First-principles data

CuNi3Al4 [Cmmm] by DFT (PBEsol) -> min. optical phonon freq. at Γ (imag. as negative) 129.3 cm⁻¹, EPC constant λ 0.263, electronic mean free path ℓ at room temperature 18.05 nm
Al3PAsSb [Imm2, no. 44] by PET-OMat-S (machine-learned potential) -> min. optical phonon freq. at Γ (imag. as negative) 71.14 cm⁻¹
RbAlAsH [P3m1] by PET-OMat-S (machine-learned potential) -> min. optical phonon freq. at Γ (imag. as negative) 76.11 cm⁻¹
Cu2Ca2PAs [P-6m2, no. 187], -1.6% [1-100] uniaxial strain by r2SCAN meta-GGA -> min. optical phonon freq. at Γ (imag. as negative) 90.01 cm⁻¹
Al2Ru [I4/mmm, no. 139], -1.5% [110] uniaxial strain by DFT (PBEsol) -> min. optical phonon freq. at Γ (imag. as negative) 253.8 cm⁻¹
Mo3S3Se2Te [Cm, no. 8] by r²SCAN+D3(BJ) -> min. optical phonon freq. at Γ (imag. as negative) 96.83 cm⁻¹
zircon-type VYO4 by vdW-DF-cx -> min. optical phonon freq. at Γ (imag. as negative) 79.19 cm⁻¹
H5NBr2 [Imm2, no. 44] by vdW-DF3-opt1 -> min. optical phonon freq. at Γ (imag. as negative) 63.56 cm⁻¹
Zn4CdSeTe4 [R3m, no. 160], +1.2% (10-10) biaxial strain by HSE06 hybrid DFT -> min. optical phonon freq. at Γ (imag. as negative) 27.91 cm⁻¹
CdHg3Te4 [I-42m], +6.75% shear strain between [001] and [110] by optPBE-vdW -> min. optical phonon freq. at Γ (imag. as negative) 11.66 cm⁻¹
SbAlPAs [R3m] by r2SCAN meta-GGA -> min. optical phonon freq. at Γ (imag. as negative) -32.63 cm⁻¹
TlRbGe2Cl6 [R3, no. 146] by r2SCAN meta-GGA (remark: doubtful: it relaxed to a cell whose proportions differ from the given one's by over 8%) -> min. optical phonon freq. at Γ (imag. as negative) 31.84 cm⁻¹, average electronic part of the relative permittivity 3.343, zero-frequency electronic refractive index (directional average) 1.828
TaRbF3 [Pm-3m, no. 221], -2.25% (001) biaxial strain by HSE06 hybrid DFT -> min. optical phonon freq. at Γ (imag. as negative) 66.93 cm⁻¹
Fr6Se2IBr [P-6m2, no. 187], +2% (0001) biaxial strain by DFT (PBEsol) -> min. optical phonon freq. at Γ (imag. as negative) -34.95 cm⁻¹, average electronic part of the relative permittivity 3.552, zero-frequency electronic refractive index (directional average) 1.885
SnCuY3S7 [P63, no. 173], +3% (0001) biaxial strain by r2SCAN meta-GGA -> min. optical phonon freq. at Γ (imag. as negative) 55.22 cm⁻¹, average electronic part of the relative permittivity 7.033, zero-frequency electronic refractive index (directional average) 2.652, optical birefringence (extraordinary minus ordinary) -0.016
Ir5Re [Cmmm, no. 65], +1.5% (001) biaxial strain by PET-OMAD-S (machine-learned potential) -> min. optical phonon freq. at Γ (imag. as negative) 80.90 cm⁻¹
ZnHg2Cd3S6 [P3m1, no. 156] by HSE06 hybrid DFT -> min. optical phonon freq. at Γ (imag. as negative) 23.49 cm⁻¹
Zr2PbBa3O9 [P-3m1, no. 164] by DFT (PBEsol) -> min. optical phonon freq. at Γ (imag. as negative) 30.34 cm⁻¹, average electronic part of the relative permittivity 5.091, zero-frequency electronic refractive index (directional average) 2.256, optical birefringence (extraordinary minus ordinary) -0.003
CaF2 [Fm-3m], -0.75% uniaxial strain along [111] by r2SCAN meta-GGA -> min. optical phonon freq. at Γ (imag. as negative) 271.4 cm⁻¹, direction-averaged lattice contribution to the thermal conductivity at room temperature 12.56 W m-1 K-1, lattice thermal conductivity perpendicular to the c axis at room temperature 12.30 W m-1 K-1, c-axis component of the lattice thermal conductivity tensor at room temperature 13.08 W m-1 K-1, orientation-averaged phonon thermal conductivity at room temperature for isotopically pure material 12.64 W m-1 K-1; vs lab value: unstrained CaF2 (Fm-3m): thermal conductivity = 9.7 W/(m K), thermal conductivity = 9.7 W/(m K) (Kodak Irtran 3); unstrained CaF2 (fluorite, Fm-3m): thermal conductivity = 9.7 W/(m K) (300 K)
LiLuC2O6 [R-3], +2.4% uniaxial strain along [0001], other dimensions held by DFT (PBEsol) -> min. optical phonon freq. at Γ (imag. as negative) 88.16 cm⁻¹, average electronic part of the relative permittivity 3.025, zero-frequency electronic refractive index (directional average) 1.739, optical birefringence (extraordinary minus ordinary) -0.235
Cu2AgMg3 [P-3m1, no. 164] by PET-OMat-S (machine-learned potential) -> min. optical phonon freq. at Γ (imag. as negative) 83.26 cm⁻¹
Zn2MgSrGe2 [P-3m1, no. 164] by DFT (PBEsol) -> min. optical phonon freq. at Γ (imag. as negative) 39.72 cm⁻¹
Zn2CdZr [F-43m, no. 216] by DFT (PBEsol) -> min. optical phonon freq. at Γ (imag. as negative) 119.9 cm⁻¹
AlNi3 [Fm-3m, no. 225] by AM05 -> min. optical phonon freq. at Γ (imag. as negative) 210.3 cm⁻¹
Sn2SrBaSe6 [Amm2, no. 38] by DFT (PBEsol) -> min. optical phonon freq. at Γ (imag. as negative) 26.81 cm⁻¹
BaSeBr [Immm, no. 71], with the lattice vectors of BaSeI by r2SCAN meta-GGA -> min. optical phonon freq. at Γ (imag. as negative) 30.26 cm⁻¹, average electronic part of the relative permittivity 3.269, zero-frequency electronic refractive index (directional average) 1.808
Zn5Cd2O7 [R3m, no. 160] by r2SCAN meta-GGA -> min. optical phonon freq. at Γ (imag. as negative) 24.45 cm⁻¹
Ca3SrS4 [P4/mmm, no. 123] by PET-OMAD-S (machine-learned potential) -> min. optical phonon freq. at Γ (imag. as negative) 71.46 cm⁻¹
Pb3Sn2Si3 [Cmm2, no. 35], ε_biax = +1% in the (001) plane, all other strains zero by PET-MAD-S 1.6 (machine-learned potential) -> min. optical phonon freq. at Γ (imag. as negative) 26.20 cm⁻¹
CaF2-type NiSi2, ε_biax = +2% in the (001) plane, all other strains zero by r2SCAN meta-GGA -> min. optical phonon freq. at Γ (imag. as negative) 291.7 cm⁻¹, ab-plane electron-phonon resistivity at room temperature 11.12 μΩ-cm, phonon-limited electrical resistivity ρc at room temperature 11.67 μΩ-cm, EPC constant λ 0.272, electronic mean free path ℓ at room temperature 13.50 nm; vs lab value: unstrained NiSi2 (Fm-3m): resistivity = 50 μΩ cm, resistivity = 50 μΩ cm (295 K)
W2NbZrN4 [Pmm2, no. 25] by PET-OMat-S (machine-learned potential) -> min. optical phonon freq. at Γ (imag. as negative) 153.8 cm⁻¹
Be2SeTe [I-42d, no. 122] by DFT-LDA -> min. optical phonon freq. at Γ (imag. as negative) 111.5 cm⁻¹, average electronic part of the relative permittivity 6.983, zero-frequency electronic refractive index (directional average) 2.643, optical birefringence (extraordinary minus ordinary) 0.005